{"compound": "rhombohedral potassium niobate", "experiment": "KNbO3 (P4mm): volume = 12.98 Å³/atom (diffraction)", "method": "PBEsol", "volume per atom [Å3/atom]": 12.8}
{"compound": "C", "space_group": "Fd-3m", "system": "at 1.5 GPa", "experiment": "C (cubic, Fd-3m) at ambient pressure: C12 = 125 GPa (single crystal); C (diamond, Fd-3m) at ambient pressure: shear modulus = 536 GPa (Voigt average of single-crystal constants), Young's modulus = 1140 GPa (indenter), C11 = 1040 GPa, C44 = 576 GPa (single crystal, 298 K, adiabatic)", "method": "LDA", "arithmetic mean of the Voigt and Reuss shear moduli [GPa]": 548.0, "Young's modulus E in the Hill approximation [GPa]": 1187, "single-crystal elastic constant C11 [GPa]": 1115, "single-crystal elastic constant C12 [GPa]": 154.9, "single-crystal elastic constant C44 [GPa]": 598.7}
{"compound": "zirconium tin carbide MAX phase", "method": "revTPSS", "density of states within about 0.2 eV of the Fermi energy [states/eV per atom]": 0.398}
{"compound": "bismuth tellurochloride", "space_group": "#186", "system": "(0001) biaxial strain, ε = +4.5%", "method": "PBE+D3(BJ)", "ε⊥ (normal to the (0001) plane) [%]": -6.030}
{"compound": "iron disilicide", "space_group": "#123", "system": "-0.75% strain applied along the [100] axis", "experiment": "unstrained FeSi2 (tetragonal, P4/mmm): a = 2.69, c = 5.134 Å, density = 4.75 g/cm³", "method": "PBE", "cell length c [Å]": 5.160, "density ρ [g/cc]": 4.930, "average nearest-neighbour interatomic distance [Å]": 2.353, "minimum distance from Fe to its nearest neighbors [Å]": 2.375, "longest Fe–neighbour distance in the first coordination sphere [Å]": 2.375, "average lateral strain [%]": 0.136}
{"compound": "AuInS₃", "space_group": "#9", "system": "(001) biaxial strain, ε = +1.5%", "method": "PET-OMAD-S (machine-learned potential)", "volume per atom [Å3/atom]": 24.0}
{"compound": "ordered Hf₀.₆Zr₀.₄N", "space_group": "#12", "system": "-2.4% strain applied along the [001] axis", "method": "optB88-vdW", "calculated energy band gap [eV]": 0.00}
{"compound": "cubic boron arsenide", "system": "shear strain of +1.12% between the [110] and [001] directions", "experiment": "unstrained BAs (zincblende, F-43m): band gap = 1.82 eV", "method": "HSE06", "calculated energy band gap [eV]": 1.86}
{"compound": "YInN2", "space_group": "R-3m", "system": "on the lattice of ScInN2", "method": "WC", "calculated minimum vertical band gap [eV]": 2.755}
{"compound": "cesium hexafluorosilicate", "space_group": "#225", "system": "under an applied pressure of 10 GPa", "experiment": "Cs2SiF6 (Fm-3m) at ambient pressure: highest zone-centre phonon = 723 cm⁻¹ (powder, infrared absorption in Nujol mull)", "method": "r2SCAN", "remark": "without LO-TO splitting", "highest phonon wavenumber at q = 0 (without LO–TO splitting) [cm^-1]": 750}
{"compound": "Al₅GaN₄As₂", "space_group": "#156", "system": "(0001) biaxial strain, ε = -1.5%", "method": "PBE", "density of states within about 0.4 eV of the Fermi energy [states/eV per atom]": 0.157, "E_strained − E_unstrained [meV per atom]": 4.987, "mean in-plane stress σ∥ (positive = tensile) [GPa]": -3.610}
{"compound": "SnZrO₄", "space_group": "#5", "method": "PBE", "remark": "doubtful", "directional harmonic mean hole mass ⟨1/mh*⟩⁻¹ [m_0]": 3.546}
{"compound": "beta′-AgZn", "space_group": "Pm-3m", "experiment": "volume = 15.72 Å³/atom (diffraction)", "method": "PBE", "volume per atom [Å3/atom]": 16.1}
{"compound": "Co₃MoSi₈", "space_group": "#65", "method": "SevenNet-0 (machine-learned potential)", "remark": "doubtful: it relaxed to a cell whose proportions differ from the given one's by over 8%", "formation energy per atom [eV per atom]": -0.43}
{"compound": "TiZrW₂N₄", "space_group": "#25", "method": "LDA", "remark": "doubtful: it includes the strain energy of another functional's geometry", "formation energy per atom [eV per atom]": -1.23}
{"compound": "Li2SbOF5", "space_group": "P31", "system": "-1.6% biaxial strain in the (0001) plane", "method": "MACE-MPA-0 (machine-learned potential)", "volume per atom [Å3/atom]": 11.6}